Calculated properties

[DFT (LDA)] Ti₂N₂O (Cc), (010) slab, 7.7 Å film (remark: doubtful: it includes the strain energy of another functional's geometry): γ_surf = 1.52 J m-2
[DFT-r2SCAN] BaPd₂SbBi (Pmm2), (010) slab, 17.1 Å film (remark: doubtful: it includes the strain energy of another functional's geometry): γ_surf = 0.65 J m-2
[WC] ruthenium (Fm3̄m), (111) slab, 6.6 Å film (remark: doubtful: it includes the strain energy of another functional's geometry): γ_surf = 2.59 J m-2
[DFT (LDA)] Ti₄NbN₅ (Immm), (001) slab, 22.6 Å film (remark: doubtful: it includes the strain energy of another functional's geometry): γ_surf = 3.19 J m-2
[r2SCAN+rVV10] BaPtSi3 (I4mm), (100) surface, 8.8 Å film (remark: doubtful: it includes the strain energy of another functional's geometry): γ_surf = 1.06 J m-2
[DFT (LDA)] Ga2Al3 (Immm), (010) surface, 10.3 Å film (remark: doubtful: it includes the strain energy of another functional's geometry): γ_surf = 0.89 J m-2
[DFT (LDA)] NbW (Cmmm), (010) surface, 4.5 Å film: γ_surf = 3.03 J m-2
[PET-OMat-S (machine-learned potential)] Cd2SSe (P3m1), (11-20) surface, 4.2 Å film: γ_surf = 0.22 J m-2
[rigid-ion Morse (force field)] Fe2O3 (R-3c), (0001) surface, 6.6 Å film: γ_surf = 3.59 J m-2; vs experimental value: Fe2O3 (haematite, R-3c): mean surface energy = 1.357 J/m² (surface free energy in vacuo)
[DFT-PBE] lanthanum niobate (I4₁/a), (001) slab, 5.9 Å film: γ_surf = 0.59 J m-2
[DFT-r2SCAN] PbSnO3 (Cmcm), (110) surface, 12.4 Å film: γ_surf = 0.91 J m-2
[MEAM (force field)] FeCo3 (Pm-3m), (111) surface, 6.0 Å film: γ_surf = 2.13 J m-2
[PET-MAD-S 1.6 (machine-learned potential)] ScAu₂In (Fm3̄m), (110) slab, 9.5 Å film: γ_surf = 1.03 J m-2
[DFT (LDA)] Ta3N5 (Cmcm), (001) surface, 5.2 Å film (remark: doubtful: it includes the strain energy of another functional's geometry): γ_surf = 2.33 J m-2
[DFT-PBEsol] MnRh (Pm3̄m), (110) slab, 12.7 Å film: γ_surf = 2.24 J m-2
[PET-OMAD-S (machine-learned potential)] TiPtSi₂ (P2₁/m), (010) slab, 3.7 Å film: γ_surf = 1.81 J m-2
[PET-OMat-S (machine-learned potential)] ordered Ge₁.₅Si₁.₅C (P3m1), (112̄0) slab, 8.4 Å film: γ_surf = 0.35 J m-2
[DFT-r2SCAN] ε-iron monosilicide (P2₁3), (001) slab, 15.6 Å film (remark: doubtful): γ_surf = 2.72 J m-2
[PET-OMat-S (machine-learned potential)] TiCuAl2 (Imm2), (100) surface, 4.1 Å film: γ_surf = 1.51 J m-2
[DFT-PBEsol] CdCuSe₂ (R3m), (112̄0) slab, 4.0 Å film: γ_surf = 0.34 J m-2
[DFT (LDA)] KNi₂Se₂ (I4/mmm), (100) slab, 7.7 Å film (remark: doubtful: it includes the strain energy of another functional's geometry): γ_surf = 0.52 J m-2
[MEAM (force field)] NiCu2 (Fm-3m), (110) surface, 11.4 Å film: γ_surf = 1.00 J m-2
[PET-MAD-S 1.6 (machine-learned potential)] ordered Ga₀.₅Al₀.₅BN₂ (P3m1), (112̄0) slab, 5.8 Å film: γ_surf = 0.41 J m-2
[DFT-PBEsol] V₂TaMoC₄ (C2/m), (010) slab, 4.5 Å film: γ_surf = 3.36 J m-2
[DFT-PBE] NaSb (P2₁/c), (001) slab, 16.7 Å film: γ_surf = 0.18 J m-2
[DFT-PBE] face-centered cubic platinum, (001) slab, 15.9 Å film: γ_surf = 1.87 J m-2; vs experimental value: Pt (Fm-3m): mean surface energy = 2.49 J/m² (by extrapolating the liquid's surface tension to 0 K)
[WC] rock-salt ScN (Fm-3m), (001) surface, 9.0 Å film: γ_surf = 1.35 J m-2
[DFT-PBEsol] Ge₂BiSbTe₅ (Cm), (010) slab, 6.1 Å film: γ_surf = 0.17 J m-2
[DFT (LDA)] CaF2-type cobalt disilicide, (111) slab, 12.4 Å film (remark: doubtful: it includes the strain energy of another functional's geometry): γ_surf = 1.75 J m-2
[r2SCAN+rVV10] MgPb (C2/m), (001) surface, 5.4 Å film (remark: doubtful: it includes the strain energy of another functional's geometry): γ_surf = 0.49 J m-2
[DFT-PBE] Ru2Ni (P-3m1), (11-20) surface, 3.9 Å film (remark: doubtful: it includes the strain energy of another functional's geometry): γ_surf = 2.53 J m-2
[DFT-r2SCAN] CoNiGeSi3 (R3m), (11-20) surface, 3.8 Å film: γ_surf = 1.44 J m-2